First-principles data

NaTlS2 (C2/m) / PET-MAD-S 1.6 (machine-learned potential) / V/N: 22.2 A^3/atom
ZrAuNi4 (F-43m) / DFT (PBEsol) / E_f: -0.48 eV atom⁻¹
(101)-oriented Au2Sn surface (I4/mmm), 10.2 Å film / HSE06 hybrid DFT / near-Fermi-level density of states (DOS, window half-width ≈ 0.2 eV): 0.296 states/eV per atom
PbCd2ZnSe4 (Cm) / HSE06 hybrid DFT / E_f: -0.66 eV atom⁻¹
(110)-oriented Ti2Pd2GaBi surface (I-42d), 8.6 Å film / optB86b-vdW / calculated band-gap energy: 0.00 eV
(100)-oriented K3VO4 surface (I-42m), 8.3 Å film / r2SCAN meta-GGA / calculated minimum direct band gap: 3.309 eV
Sr2Pt2In (C2/c) / vdW-DF2 / near-Fermi-level density of states (DOS, window half-width ≈ 0.2 eV): 0.380 states/eV per atom
Sc6PtBi2 (P31m), neutral antisite Pt on the Bi sublattice (Pt_Bi), 27-atom cell / optB88-vdW / near-Fermi-level density of states (DOS, window half-width ≈ 0.4 eV): 1.182 states/eV per atom
MoN (P3m1), Cr substituting for Mo, 1 in 18 / r2SCAN meta-GGA / lattice parameter along the a axis: 2.860 Å / unit-cell parameter c: 2.831 Å / mean dopant-site bond length (CN = 6): 2.202 Å / relative change in volume per atom: -0.456 %
Ni3Al (Pmmn), (001) surface, 12.8 Å film / HSEsol (remark: doubtful: it includes the strain energy of another functional's geometry) / E_surf: 2.23 J m⁻²
CuWO4 (P2_1/c) / DFT (PBEsol) (remark: not the ground state) / E_f: -1.55 eV atom⁻¹; vs observed: CuWO4 (P-1): formation enthalpy -1105 kJ/mol (298 K)
(001)-oriented Ta6Cr5Mn surface (Immm), 6.5 Å film / HSE06 hybrid DFT (remark: doubtful: it includes the strain energy of another functional's geometry) / E_surf: 2.05 J m⁻²
Pt2SeSO8 (Amm2) / SevenNet-0 (machine-learned potential) (remark: doubtful: it relaxed to a cell whose proportions differ from the given one's by over 8%) / V/N: 13.4 A^3/atom
ordered Zr1.5Ti0.5CuAu3 (I4mm) / DFT (PBEsol) / calculated band-gap energy: 0.00 eV
L12 Ni3Fe (Pm-3m) / PBEsol+SOC / near-Fermi-level density of states (DOS, window half-width ≈ 0.4 eV): 0.910 states/eV per atom / highest spin moment of any atom: 2.862 μ_B / maximum absolute local orbital moment: 0.056 μ_B; vs observed: ordered moment 2.75 μB (for Fe, neutron diffraction)
ZnBi2O6 (P-31m), (11-20) surface, 8.2 Å film / HSE06 hybrid DFT / E_surf: 0.86 J m⁻²
Ag12Zn3Al (P4/mmm), neutral vacant Zn site (Va_Zn) (site 2 of 2), 32-atom cell, from the pure elements / DFT-LDA (remark: doubtful: it includes the strain energy of another functional's geometry) / formation energy: 1.08 eV
YbPt3 (Pm-3m) / HSE06 hybrid DFT / calculated band-gap energy: 0.00 eV
Ti3Pt (Pm-3n), Mo substituting for Ti, 1 in 24 / DFT (PBEsol) / near-Fermi-level density of states (DOS, window half-width ≈ 0.4 eV): 1.117 states/eV per atom
TaNb4Ti2C7 (R-3m) / DFT (PBEsol) / bulk modulus B: 306 GPa
(001)-oriented BaCuAs surface (P2_13), 16.5 Å film / HSEsol / calculated band-gap energy: 1.34 eV
RuPt7Al8 (Pm-3m) / DFT (PBEsol) / bulk modulus B: 205 GPa
Y3IrAl3SnGe (P3), neutral vacant Al site (Va_Al), 27-atom cell, from the pure elements / PET-MAD-S 1.6 (machine-learned potential) / formation energy: 1.83 eV
Sn2PtSe6 (C2/m), sheet, 2 layers / HSE06 hybrid DFT (remark: doubtful: this k-mesh is coarse for a metal) / electron affinity χ: 4.64 eV